| formula | symmetry | case | functional | remark | result | experiment |
|---|---|---|---|---|---|---|
| K4HI3 | P4/mmm, tetragonal | - | PBE0@PBE | - | calculated smallest direct gap 5.186 eV | - |
| molybdenum diselenide | - | two-dimensional (2D) nanosheet | DFT-PBEsol | - | calculated smallest direct gap 1.580 eV | - |
| TaScGe4 | F222, orthorhombic | uniaxially strained by -0.8% along [100] | DFT (LDA) | - | calculated band gap 0.0 eV | - |
| Al2Nb3Ti3C4 | P3m1, trigonal | - | DFT-PBEsol | - | volume 13 Å³/atom | - |
| GdTh | Pm-3m, cubic | - | LDA+SOC | not the ground state | net moment 3.5 μB/atom | - |
| yavapaiite-type BaGeP2O8 | - | uniaxially strained by -2% along [100] | DFT-PBE | doubtful | hole mass (harmonic mean over directions) 2.250 m_e | - |
| GaSBr | Pmmn | -3.6% uniaxial strain along [010] | PBE+D3(BJ) | - | energy relative to the unstrained cell 5.794 meV/atom; uniaxial stress, positive in tension -2.211 GPa | - |
| Sn2CoCu4Ag | R3m, rhombohedral | - | PET-OMat-S (machine-learned potential) | - | energy of formation 0.1 eV/atom | - |
| MoNb5N6 | P-6m2, hexagonal | -2% (0001) biaxial strain | DFT (LDA) | - | strain normal to the (0001) plane 1.251 % | - |
| Sn2GeSeTe2 | P-3m1, trigonal | - | DFT-PBE | doubtful | elastic constant C44 47.77 GPa; Poisson's ratio (Hill average) 0.217; longitudinal speed of sound in a polycrystal 3.809 km/s; transverse speed of sound in a polycrystal 2.290 km/s; elastic Debye temperature 245.3 K | - |
| rhombohedral vanadium sesquioxide | - | +1.5% shear deformation between [11-20] and [1-100] | DFT-PBE | - | net moment 0.4 μB/atom | - |
| Ba2AgSb | Fm-3m | +0.5% biaxial strain in the (110) plane | HSE06@PBE | - | calculated smallest direct gap 0.943 eV | - |
| rhombohedral antimony | - | - | DFT-r2SCAN | - | volume 31 Å³/atom | volume = 30.21 Å³/atom (299 K, diffraction) |
| beta-tin nitride | - | +3% (0001) biaxial strain | PET-MAD-S 1.6 (machine-learned potential) | - | lowest optical phonon at the zone centre (negative if imaginary) 61.57 cm⁻¹ | - |
| A-type gadolinium oxide | - | - | DFT-PBEsol | - | volume 14 Å³/atom | Gd2O3 (Ia-3): volume = 15.70 Å³/atom (diffraction) |
| Sn2InAg | P-6m2, hexagonal | - | DFT-PBEsol | - | volume 25 Å³/atom | - |
| Sn2S3Se | P3m1, trigonal | - | PBE+D3(BJ) | - | lattice constant a 3.712 Å; lattice constant c 11.72 Å; density 4.901 g/cm³; mean distance to the nearest neighbour 2.612 Å | - |
| WGeSi | I4mm, tetragonal | - | DFT-PBE | doubtful: it includes the strain energy of another functional's geometry | energy of formation -0.1 eV/atom | - |
| gallium telluride | - | two-dimensional (2D) nanosheet, biaxially strained in plane by -1% | DFT-PBEsol | - | lowest optical phonon at the zone centre (negative if imaginary) 43.07 cm⁻¹ | - |
| TiZrSi4 | F222, orthorhombic | (001) plane strained biaxially by +2.4%, remaining dimensions unchanged | DFT (LDA) | doubtful | energy relative to the unstrained cell 17.73 meV/atom | - |
| copper gallium oxide | Pna21, orthorhombic | -1.5% (100) biaxial strain | DFT-HSE06 | - | calculated smallest direct gap 1.337 eV | unstrained CuGaO2 (Pna21): band gap = 1.47 eV (powder, diffuse reflectance absorption edge) |
| Mo2SSe2Te | P3m1 | +1% biaxial strain in the (0001) plane | PBE+D3(BJ) | - | strain normal to the (0001) plane -0.357 % | - |
| Ti2MnCdO6 | R-3, rhombohedral | R-3 ordering, 0% unlike pairs | DFT-PBE | not the ground state | largest spin moment on one atom 3.978 μB; energy relative to the R3 order 0.133 meV/atom | - |
| InGa2PAs2 | Imm2 | - | DFT-r2SCAN | - | lattice constant a 4.059 Å; lattice constant b 12.14 Å; lattice constant c 5.755 Å; density 5.095 g/cm³; mean distance to the nearest neighbour 2.423 Å | - |